First-principles data

| crystal | symmetry | system | functional | result | experiment |
|---|---|---|---|---|---|
| monoclinic PdAs2 | C2/c | - | DFT (r2SCAN) | lattice constant a 7.163 Å; lattice constant b 6.205 Å; lattice constant c 6.222 Å; density 7.118 g/cm³; mean distance to the nearest neighbour 2.441 Å; β of the conventional cell 120.1 ° | PdAs2 (pyrite, Pa-3): density = 7.93 g/cm³ (single crystal, calculated from the measured unit cell) |
| rhombohedral CaBi2HfO6 | R3 | at 6 GPa | DFT (r2SCAN) | lowest optical phonon at the zone centre (negative if imaginary) 79.22 cm⁻¹; mean electronic relative permittivity 5.288; long-wavelength refractive index (mean over directions) 2.300; birefringence (extraordinary less ordinary index) -0.071 | - |
| cubic MgLuCu2 | Fm-3m | - | DFT-PBEsol | volume 16.8 Å³/atom | - |
| orthorhombic RbIO3 | Pmn21 | - | PBE0-1/3+SOC | volume 18.9 Å³/atom | RbIO3 (Pm-3m): volume = 18.47 Å³/atom (diffraction) |